Computed values

Compound & Symmetry & Case & experiment & Functional & Remark & Theoretical direct band gap [eV] \\
\hline
hexaindium heptasulfide & P2_1/m & at the r2SCAN geometry & band gap = 0.64 eV (single crystal, electrical conductivity and Hall coefficient against temperature) & DD-r2SCANH with spin-orbit coupling & - & 0.95 \\
iron oxychloride & Pmmn & - & - & r2SCAN0 & - & 4.73 \\
potassium lead chloride & P2_1/c & based on the r²SCAN-rVV10 crystal structure & band gap = 4.79 eV (monoclinic) & LC-ωPBE & it relaxed far from the starting structure & 9.60 \\
monoclinic double perovskite NbYbSr2O6 & - & - & - & r2SCAN+rVV10 & - & 0.99 \\
NaBO2 & R-3c & - & - & HSEsol & - & 5.94 \\
AgNbO3 & Pbcm & on the r2SCAN structure & optical gap = 2.8 eV (roughly, at an unstated temperature, by optical absorption, on a polycrystal) & r2SCANh & - & 2.94 \\
InGdBa2Te5 & Cmc2_1 & based on the r²SCAN-rVV10 crystal structure & - & HISS & - & 1.64 \\
Bi2Sr2O5 & Pnma & at the r2SCAN geometry & - & an optimally tuned hybrid with spin-orbit coupling & - & 3.85 \\
Tl6SI4 & P4/mnc & based on the r²SCAN-rVV10 crystal structure & band gap = 2.04 eV & DD-RSH-CAM with spin-orbit coupling & - & 2.01 \\
ZnTm2S4 & Pnma & at the r2SCAN geometry & band gap = 3.6 eV (olivine type) & r2SCANh & 4f levels left out & 3.39 \\
CsYZnSe3 & Cmcm & - & band gap = 2.41 eV ((010) face, optical) & B3LYP & - & 3.41 \\
cryolite-type potassium hexafluoroyttrate & P2_1/c & - & - & vdW-DF2 & - & 6.30 \\
nickel orthosilicate spinel & - & - & - & DFT (PBEsol) & - & 1.14 \\
hashemite (barium chromate) & - & - & band gap = 2.63 eV (powder, UV-visible diffuse reflectance) & DFT-LDA & - & 2.90 \\
Ag2KSbS4 & I-42m & based on the r²SCAN-rVV10 crystal structure & - & HISS & - & 2.48 \\
tin selenohypodiphosphate & P2_1/c & based on the r²SCAN-rVV10 crystal structure & band gap = 1.73 eV (single crystal) & HSE06 with spin-orbit coupling & - & 1.85 \\